First-principles data

According to WC, laurite (RuS2) (under biaxial strain of +1.5% in the (001) plane) has a calculated direct gap Eg,dir of 0.917 eV. As measured, unstrained RuS2 (Pa-3) has a smallest direct gap of 1.85 eV.
According to GW (G0W0@PBEsol), cubic BP has a calculated direct gap Eg,dir of 4.289 eV. In the lab, BP (F-43m) shows a smallest direct gap of 4.25 eV (film, photo- and electroreflectance).
At the DFT-r2SCAN level, hexagonal MgS (#186) (uniaxial strain ε = -1% along [1-100]) shows a calculated direct gap Eg,dir of 4.053 eV.
According to HSE06@PBE, tetragonal Ga4NPAs2 (#82) ((001) biaxial strain, ε∥ = +2%, ε⊥ = 0) has a calculated direct gap Eg,dir of 0.898 eV.
At the HSE06@PBE level, a two-dimensional crystal of Bi2Te3 (biaxial strain ε∥ = -1%) shows a calculated direct gap Eg,dir of 1.830 eV.
At the DFT-r2SCAN level, monoclinic HfGe2Si3N8 (#6) (under biaxial strain of +0.8% in the (100) plane) shows a calculated direct gap Eg,dir of 3.189 eV.
According to DFT-PBE, orthorhombic Hf3ZrS8 (#71) has a calculated direct gap Eg,dir of 0.425 eV.
At the PBE0@PBE level, chalcopyrite ZnSnP2 (uniaxial strain ε = -1.5% along [001]) shows a calculated direct gap Eg,dir of 2.303 eV. When unstrained ZnSnP2 (I-42d) is measured, the band gap is 1.68 eV.
According to HSE06@PBE, orthorhombic In2SeS (#31) has a calculated direct gap Eg,dir of 2.088 eV.
According to vdW-DF2, monoclinic GeSi5N8 (#6) (under biaxial strain of -1.6% in the (001) plane) has a calculated direct gap Eg,dir of 4.437 eV.
At the PBE0@PBE level, monoclinic GaAlO3 (shear strain of +6.75% between the [001] and [010] directions) shows a calculated direct gap Eg,dir of 6.093 eV. When GaAlO3 (alloy, R-3c) is measured, the band gap is 6.45 eV (film, XPS energy-loss onset).
At the PBE0@PBE level, a two-dimensional crystal of BO2N (-1% in-plane uniaxial strain perpendicular to the shortest lattice vector) shows a calculated direct gap Eg,dir of 3.141 eV.